First-principles data

* Al₂MgO₄ spinel: B1WC volume per atom 9 Å^3/atom [experimental value: volume = 9.45 Å³/atom (diffraction)]
* CsKSSb₂Se₃ in P1: LAK volume per atom 37 Å^3/atom
* H₆IrKLiRb in F-43m: r²SCAN+SOC volume per atom 14 Å^3/atom
* MgPt₂SrTa in I-4m2: BEEF-vdW volume per atom 22 Å^3/atom